Computed values

We ran PBEsol on InAl3PAs3 [Cm] and found that its volume is 23.4 Å³/atom.

When HfWO5 [Pmn21] (-1.5% uniaxial strain along [001]) is calculated with PBE, the volume is 14.4 Å³/atom.

When cubic lanthanum titanium trioxide [Pm3̄m] is calculated with PBE, the lattice constant a is 3.955 Å, the density is 6.301 g/cm³ and the mean distance to the nearest neighbour is 2.141 Å. When it is measured, a = 3.92 Å (diffraction).

When ordered BiIn₀.₅Ga₀.₅O₃ [P6̄m2] is calculated with r2SCAN, the hole mass (harmonic mean over directions) is 1.314 m_e.

When NiFeB [Amm2] (under uniaxial strain of +1% in the [001] direction) is calculated with PBE, the lattice constant a is 4.208 Å, the lattice constant b is 7.082 Å, the lattice constant c is 7.198 Å, the density is 7.764 g/cm³, the mean distance to the nearest neighbour is 2.131 Å and the shortest distance from Fe to its first shell of neighbours is 2.149 Å.

We ran MACE-MPA-0 (machine-learned potential) on AlFeLa₂O₆ [R3̄] and found that its elastic constant C44 is 74.06 GPa.

We ran PBE on alpha-elemental magnesium and found that its volume is 22.9 Å³/atom. As measured, it has a volume of 23.79 Å³/atom (diffraction).

When dihafnium sulfide (Hf₂S) [P6₃/mmc] (pressure: 12 GPa) is calculated with PET-MAD-S 1.6 (machine-learned potential) (remark: without LO-TO splitting), the highest zone-center phonon frequency is 362 cm-1.